Calculated properties

## dilithium oxide [P42/mnm, tetragonal], (001) facet, 18.4 Å film
hybrid DFT (HSE06) results
average nearest-neighbor distance: 1.855 Å
extent of the slab's atomic coordinates along the surface normal: 16.63 Å
minimum distance between any two atoms: 1.741 Å

## BaCaTe2 [P4/mmm]
hybrid DFT (HSE06) results
volume per atom: 38.6 Å³ per atom

## TiZr2HfS8, 2D form
DFT-PBEsol results
electron affinity (EA): 5.58 eV

## Ti4InSbN2 [P-6m2], neutral N interstitial, 32-atom cell
EV93 results
density of states within about 0.4 eV of the Fermi energy: 0.557 states/eV per atom

## Pt3Ba [C2/m, monoclinic], Ca atom occupying a Ba lattice site (Ca_Ba) (20-fold site), 1 in 9
DFT-PBEsol results
density of states within about 0.4 eV of the Fermi energy: 0.573 states/eV per atom

## IrTa [I41/amd, tetragonal], (101) facet, 10.6 Å film
DFT (r2SCAN) results
work function: 4.87 eV

## ReB2-type WB2 [P63/mmc], (10-10) surface, 10.1 Å film
DFT (LDA) results
computed band gap: 0.00 eV

## RhNiSi4 [R-3m], (11-20) surface, 7.8 Å film
hybrid DFT (HSE06) results
remark: doubtful: it includes the strain energy of another functional's geometry
surface energy σ: 1.39 J m⁻²

## Ag5CuSc4 [Cmmm, orthorhombic]
hybrid DFT (HSE06) results
computed band gap: 0.00 eV

## InCu2 [Cmcm, orthorhombic], neutral interstitial O atom (O_i), 36-atom cell, Cu-rich
DFT (LDA) results
remark: doubtful: it includes the strain energy of another functional's geometry
formation energy: -1.49 eV

## indium gallium zinc oxide [R3m, rhombohedral], (11-20) facet, 5.0 Å film
HSE06+D3(BJ) results
remark: doubtful: the cells may differ in a second way, such as a distortion that only some of them made, so their differences needn't come from the stated change
computed band gap: 2.60 eV
experiment: bulk InGaZnO4 (R-3m): band gap = 3.27 eV (powder, optical gap)

## cubic Laves phase Ir2Sc, Lu atom occupying a Sc lattice site (Lu_Sc), 1 in 8
MACE-MPA-0 (machine-learned potential) results
substitution energy E_sub: -0.29 eV

## Ta7Se12 [C2/m, monoclinic]
HSE06+D3(BJ) results
remark: doubtful: it includes the strain energy of another functional's geometry
formation enthalpy: -0.93 eV/atom

## AlGaAsSb [Cm, monoclinic], (010) facet, 5.3 Å film
HSE03 results
computed band gap: 0.00 eV

## monoclinic zinc diarsenide, (001) facet, 3.9 Å film
DFT-PBEsol results
electron affinity (EA): 4.55 eV

## gallium(II) oxide [Immm, orthorhombic], (010) facet, 9.9 Å film
OFR2 results
remark: doubtful: it includes the strain energy of another functional's geometry
surface energy σ: 0.61 J m⁻²